optB88-vdW run on ordered W0.5Mo0.5S2 (Cc) finished: volume = 18.4 Å³/atom
PBEsol run on ordered ZnSe0.5Te0.5 (R3m), +1% (0001) biaxial strain finished: volume = 25.5 Å³/atom
PBE run on HfCoGa5 (P4/mmm) finished: volume = 16.3 Å³/atom
LDA run on Fe3Co4 (R-3m), uniaxial [11-20] strain of +2.4% finished: volume = 9.7 Å³/atom
PBEsol run on HfZr2VO8 (I-42m) finished: volume = 10.8 Å³/atom
MACE-MPA-0 (machine-learned potential) run on Ta3Re7 (P3m1) finished: volume = 16.1 Å³/atom
PBE run on Pd2Zn (Cmcm), at 8 GPa finished: volume = 14.1 Å³/atom
PET-OMAD-S (machine-learned potential) run on Pd2AuBi (Fm-3m) finished: volume = 17.7 Å³/atom
PBEsol run on cubic ZrO2 (Fm-3m) finished: volume = 10.8 Å³/atom; vs experimental value: volume 10.99 Å³/atom (diffraction)
LAK run on ordered Cd0.2Hg0.8Te (I-4m2) finished: volume = 37.9 Å³/atom
rSCAN run on ordered Ge0.125Si0.875 (Pmm2), at p = 3 GPa finished: volume = 19.8 Å³/atom
r2SCAN run on ordered Na0.5Li0.5SbSe2 (Pmm2), uniaxial [001] strain of +2% finished: volume = 25.1 Å³/atom
LDA run on La2Se3 (dilanthanum triselenide) (R-3m) finished: volume = 31.3 Å³/atom
MACE-MPA-0 (machine-learned potential) run on ordered Hg0.25Zn0.75S (P3m1) finished: volume = 21.8 Å³/atom
GFN1-xTB (tight binding) run on PbSi4C3Ge2 (P3m1) finished: volume = 16.1 Å³/atom
r2SCAN run on Sr2TiSnO6 (I4/m), at p = 6 GPa finished: volume = 12.2 Å³/atom